Simulation summary

At the PET-OMAD-S (machine-learned potential) level, ordered Ge₁.₅Sn₁.₅N₄ (R3̄m) shows an enthalpy of formation of 0.0 eV per atom.
At the r²SCAN level, demicheleite-(I) (BiSI) (Pnma) shows an enthalpy of formation of -0.6 eV per atom. Measurements on it find a formation enthalpy of -116.3 kJ/mol (powder, 298 K, decomposition pressure measurements).
At the r²SCAN level, Ta3NbO10 (Cm) shows an enthalpy of formation of -3.0 eV per atom.
According to vdW-DF2, PtSnS₂Se₂ (C2/m) has an enthalpy of formation of -0.4 eV per atom.
According to PBE+D3(BJ), GaAlO3 (R-3) has an enthalpy of formation of -2.5 eV per atom.
At the SevenNet-l3i5 (machine-learned potential) level, Ba2ZrSnO6 (Fm-3m) shows an enthalpy of formation of -2.7 eV per atom.
According to optB86b-vdW, Sn₂PbO₄ (tin lead oxide) (P4₂/mbc) (remark: doubtful: it includes the strain energy of another functional's geometry) has an enthalpy of formation of -1.3 eV per atom.
According to SevenNet-0+D3(BJ) (machine-learned potential), Zn₆SeTe₅ (C2) has an enthalpy of formation of -0.4 eV per atom.
According to SevenNet-l3i5+D3(BJ) (machine-learned potential), Hf₂ZrS₆ (hafnium zirconium sulfide) (C2/m) has an enthalpy of formation of -1.7 eV per atom.
According to PBE+D3(BJ), Ga₂In₄As₃Sb₃ (Cm) (remark: doubtful: it includes the strain energy of another functional's geometry) has an enthalpy of formation of -0.1 eV per atom.
According to PET-OMAD-S (machine-learned potential), ordered Hf₀.₅Ti₀.₅B₂ (Immm) has an enthalpy of formation of -1.1 eV per atom.
At the PBEsol level, ordered Mg₀.₂₅Cd₀.₇₅O (Amm2) shows an enthalpy of formation of -1.4 eV per atom.
At the rSCAN level, AlAg₁₂SiSb₂ (Fmm2) (remark: doubtful: it includes the strain energy of another functional's geometry) shows an enthalpy of formation of 0.1 eV per atom.
According to PBE+D3(BJ), a freestanding sheet of In₂Bi₂As₃Br₃ (Cm) (1-layer-thick film) has an enthalpy of formation of -0.3 eV per atom.
At the RPBE level, IrGa₃ intermetallic (P4₂/mnm) (remark: doubtful: it includes the strain energy of another functional's geometry) shows an enthalpy of formation of -0.3 eV per atom. In experiments on it, the formation enthalpy is -165 kJ/mol (298 K, direct synthesis calorimetry).
According to revPBE, Cs₂RbSn₃Br₉ (cesium rubidium tin bromide) (P3̄m1) (remark: doubtful: it includes the strain energy of another functional's geometry) has an enthalpy of formation of -1.2 eV per atom.